Calculated properties

1. SnGe2Te3 (Cm), -1% biaxial strain in the (100) plane: HSE06@PBE calculated min. direct gap 0.528 eV
2. Cd2 Mg3 Se3 Te2 (R3m): TPSS calculated min. direct gap 0.779 eV
3. Cd2 Pb1 S1 Se2 (Imm2): PBE0@PBE calculated min. direct gap 3.064 eV
4. HfTiZr2O8 (I-42m), +0.75% uniaxial strain along [001]: r²SCAN calculated min. direct gap 4.018 eV
5. Al2 Ca1 O6 Zr1 (R32): GGA-PBE calculated min. direct gap 3.680 eV
6. Ba1 Hf1 O6 Sn1 Sr1 (F-43m): GGA-PBE calculated min. direct gap 3.759 eV
7. h-BN, -3% [11-20] uniaxial strain, lateral dimensions fixed: LDA calculated min. direct gap 3.497 eV; vs measured: BN (hexagonal (h-BN), P63/mmc): smallest direct gap 6.4 eV (film, 300 K, photocurrent spectroscopy)
8. Ge1 O6 Si2 (C222), (100)-plane biaxial strain: +1.2%: GGA-PBEsol calculated min. direct gap 4.502 eV
9. zincblende SnC (F-43m), +1.6% [110] uniaxial strain, lateral dimensions fixed: PBEsol+D3(BJ) calculated min. direct gap 0.771 eV
10. ordered Ge0.5Si0.5O2 (F-43m): GW (G0W0 from PBE) calculated min. direct gap 7.607 eV
11. O6 Si2 Zr1 (C2), ε_[100] = +2%, uniaxial: GGA-PBE calculated min. direct gap 5.318 eV
12. Al1 In1 O3 (P63/mmc), (10-10)-plane biaxial strain: +2%: GW (G0W0 from PBE) calculated min. direct gap 3.909 eV